compound	space group	functional	result	experiment
AgSbO$_{3}$ (silver antimonate)	Fd$\bar{3}$m	HSEsol	lattice constant a 10.199 Å	a = 10.32 Å (pyrochlore type, X-ray powder diffraction)
monoclinic GeP	C2/m	HSEsol	lattice constant a 15.793 Å; lattice constant b 3.602 Å; lattice constant c 9.352 Å; cell angle β 104.63 degrees	a = 15.14, b = 3.638, c = 9.19 Å (on the paper's own axes)